First-principles data

[PET-OMat-S (machine-learned potential)] VNbBi2O8 (#119): arithmetic mean of the Voigt and Reuss shear moduli = 33.06 GPa, modulus of elasticity (Hill average) = 90.37 GPa, maximum phonon frequency at Γ (simulation cell) = 851.2 1/cm, isotropic Poisson ratio (VRH) = 0.367, aggregate compressional wave velocity VP = 5.056 km s⁻¹, isotropic aggregate VS = 2.318 km s⁻¹
[DFT (PBEsol)] CoPtGeSi (P21), (100) surface, 4.8 Å film: DOS within ~0.2 eV of EF = 0.776 states/eV per atom
[DFT (PBE)] NiPtSi2(010) (#26), 17.6 Å film: DOS(EF) = 0.499 states/eV per atom
[SevenNet-l3i5+D3(BJ) (machine-learned potential)] Mg3Zn4S6Se (P1), neutral Mg vacancy (site 2 of 3), 28-atom cell, from the pure elements: E_form = 5.46 eV
[BLYP] Cu2Co, slab model of the (001) surface, about 11 Å thick, with Ni for the outermost Cu: net magnetic moment μ = 0.77 μB per atom
[PBE+D3] Al4GeO8 (C2/m), (001) surface, 22.8 Å film: calculated direct gap Eg,dir = 2.103 eV
[DFT (PBE)] aluminum(001), 6.1 Å film: average nearest-neighbour interatomic distance = 2.857 Å, vertical distance between the film's topmost and bottommost nuclei = 4.233 Å, minimum interatomic distance = 2.857 Å
[DFT (PBEsol)] L12 GaFe3 (#221): length of lattice vector a = 3.598 Å; vs observed: a = 3.701 Å (diffraction)
[DFT (PBEsol)] titanium dioxide-B(110), 10.7 Å film: specific surface energy = 0.69 J/m²; vs observed: TiO2 (rutile, P42/mnm): mean surface energy = 2.2 J/m² (anhydrous surface)
[RPBE] CsCaBr3 (P63/mmc): calculated direct gap Eg,dir = 4.425 eV
[PET-OMat-S (machine-learned potential)] AlGaInP3 (#156), neutral Vac(P) (next to 3 Al and 1 Ga), 24-atom cell, from the pure elements: E_form = 3.65 eV
[HSE06@PBE] potassium lutetium sulfide(11-20) (#166), 4.0 Å film: calculated direct gap Eg,dir = 3.989 eV
[PBE+D3(BJ)] AlGa3As4(010) (#8), 4.1 Å film: calculated direct gap Eg,dir = 1.901 eV; vs observed: Ga0.75Al0.25As (alloy, F-43m): band gap = 1.81 eV (film, 300 K, direct, reflectivity)
[PET-OMat-S (machine-learned potential)] rock-salt NbC (Fm-3m), (001) surface, 4.4 Å film: specific surface energy = 1.36 J/m²; vs observed: NbC (Fm-3m): mean surface energy = 2.35 J/m²
[DFT-LDA] Si3C(11-20) (#160), 8.2 Å film: work function = 4.84 eV
[HSE06@PBE] Al2SeS (#160), isolated sheet, 3 layers (remark: doubtful): CBM depth below vacuum = 3.80 eV
[optB88-vdW] SnMg2SiN4(100) (#82), 4.7 Å film: valence band maximum below the vacuum level = 4.45 eV
[DFT (PBEsol)] In3NiPd(11-20) (#156), 4.4 Å film: specific surface energy = 1.03 J/m²
[PET-OMat-S (machine-learned potential)] BiCo2Zr2Sb (#115): energy relative to the composition-weighted average of ZrCoBi and ZrCoSb in their F-43m forms = 5.071 meV per atom
[DFT-LDA] rubidium nickel chloride (#194) (remark: not the ground state): largest on-site spin moment = 1.402 μB; vs observed: ordered moment = 1.5 μB (hexagonal, for Ni, 4.2 K)
[DFT (PBE)] tetragonal rutile tin dioxide(100), 9.7 Å film: calculated bandgap = 1.44 eV; vs observed: bulk SnO2 (P42/mnm): band gap = 3.6 eV (300 K, optical)
[PBE+D3] gallium phosphide(110), 11.7 Å film: CBM depth below vacuum = 3.99 eV; vs observed: electron affinity = 3.45 eV (single crystal, (110) face, cleaved surface, approximate preliminary value, photoemission)
[HSE06@PBE] phenacite-type germanium nitride(0001), 6.2 Å film: CBM depth below vacuum = 4.65 eV
[DFT-LDA] LiZr(100) (#129), 6.0 Å film: work function = 3.27 eV